DFT results

| formula | symmetry | system | functional | calculated electronic band gap [eV] | lab value |
|---|---|---|---|---|---|
| In2AlGaP4 | Pm | - | PBE | 0.95 | Al0.25Ga0.25In0.5P (alloy, F-43m): band gap 2.25 eV (disordered alloy, at direct-indirect crossover composition) |
| low cristobalite (SiO2) | - | P = 6 GPa | HSE06+D4 | 7.79 | SiO2 (phase not stated) at ambient pressure: band gap 9.0 eV (300 K) |
| cubic ordered BaZr0.5Ti0.5O3 | Fm-3m, No. 225 | - | r2SCAN | 2.81 | BaZr0.5Ti0.5O3 (alloy, Pm-3m): band gap 3.3 eV (diffuse reflectance) |
| tetragonal W3NbGeSi7 | I4mm, No. 107 | - | LDA | 0.00 | - |
| rhombohedral Cs4CdNi3F12 | R-3m, No. 166 | under biaxial strain of +2.4% in the (0001) plane | PBEsol | 1.06 | - |
| tetragonal LaZnPO | P4/nmm, No. 129 | - | GW (G0W0 from PBE) | 1.44 | band gap 1.5 eV (approximate) |
| MoReS4 | - | 2D sheet, -1.6% in-plane biaxial strain | LDA+SOC | 0.00 | - |
| tetragonal CsKHCl | P4mm, No. 99 | uniaxial strain ε = +2.4% along [001] | LDA | 2.60 | - |
| MoSe2 | - | 2D sheet, ΔL/L0 = +2% along the in-plane direction orthogonal to a shortest lattice vector, other dimensions clamped | GFN1-xTB (tight binding) | 1.15 | - |
| TiNbCl6 | Fm-3m | on the lattice of ZrNbCl6 | PBEsol | 0.00 | - |
| trigonal ordered Mg0.5Zn0.5O | P3m1, No. 156 | - | PBEsol | 1.46 | Mg0.5Zn0.5O (alloy, P63mc): band gap 4.5 eV (film) |
| 3R-TaS2 | R3m, No. 160 | R3m configuration 1 prior to optimization | LDA | 0.00 | - |